Fe3Al2Si3 (P-1): calculated and measured properties

Shear modulus: calculated: DFT-PBEsol 125 GPa; DFT-r2SCAN 132 GPa; r2SCAN+rVV10 135 GPa | lab: 102 GPa (polycrystal, 98% dense, ultrasonic sound velocities)
Young's modulus: calculated: DFT-r2SCAN 321 GPa; r2SCAN+rVV10 326 GPa; DFT-PBEsol 307 GPa | lab: 249 GPa (polycrystal, 98% dense, ultrasonic sound velocities)
Transverse speed of sound: calculated: DFT-r2SCAN 5 km/s | lab: 4.53 km/s (polycrystal, 98% dense, ultrasonic sing-around)
Longitudinal speed of sound: calculated: DFT-r2SCAN 8.28 km/s | lab: 7.61 km/s (polycrystal, 98% dense, ultrasonic sing-around)
Bulk modulus: calculated: r2SCAN+rVV10 190 GPa; DFT-r2SCAN 187 GPa; the RPA on the bulk modulus (on r2SCAN's orbitals) 165.6 GPa; DFT-PBEsol 186 GPa | lab: 152 GPa (polycrystal, 98% dense, ultrasonic sound velocities)